Calculated properties

According to r²SCAN, a (0001)-oriented surface of Pt [P6_3/mmc] (film thickness 11.5 Å) has a workfunction of 5.86 eV. Experimentally, Pt (Fm-3m) has a work function of 5.65 eV (thermionic).
At the r²SCAN level, O on the H site in a sheet of LuHCl (1 out of 8) (remark: doubtful) shows a workfunction of 3.67 eV.
According to PBEsol, a (311)-oriented surface of fcc Ag (film thickness 12.2 Å) has a workfunction of 4.31 eV. In experiments on Ag (Fm-3m), the work function is 4.3 eV (bulk).
According to r²SCAN, the (110) surface of ScCo [Pm-3m] (8.7 Å film) has a workfunction of 4.08 eV.
According to PBEsol, the (11-20) surface of AlTiSiN [P63mc] (4.2 Å film) (remark: doubtful: a label or description may not fit the structure that was computed) has a workfunction of 3.97 eV.
According to PBEsol, a (010)-oriented surface of Cr-Ru compound CrRu5 [Cm] (film thickness 8.0 Å) has a workfunction of 4.45 eV.
According to HSE06, a slab cut parallel to the (100) plane of Sc-Zr-In compound ScZrIn (about 8 Å thick, with gallium in place of the outermost indium) has a workfunction of 3.21 eV.
At the PBEsol level, the (101) surface of Ti3FeRh2 [P4/mmm] (5.6 Å film) shows a workfunction of 3.75 eV.
According to PBEsol, a (100)-oriented surface of hafnium iron germanide (HfFeGe) [I4/mmm] (film thickness 7.5 Å) has a workfunction of 4.47 eV.
According to PBEsol, a (11-20)-oriented surface of 2H-Au (film thickness 8.6 Å) (remark: doubtful: the k-mesh, or the interpolation on it, may be too coarse) has a workfunction of 5.08 eV. In experiments on Au (fcc, Fm-3m), the work function is 5 eV (UPS).
According to LDA, a slab cut parallel to the (10-11) plane of Ti-Mo compound Ti4Mo3 (approximately 11 Å thick, {433} in cubic notation, with niobium replacing the outermost titanium) has a workfunction of 3.26 eV.
At the HSE06 level, a (001)-oriented surface of α-FeSi2 (film thickness 20.4 Å) shows a workfunction of 5.73 eV. Experiment gives FeSi2 (Cmce) a work function of 4.7 eV (film, ultraviolet photoelectron spectroscopy).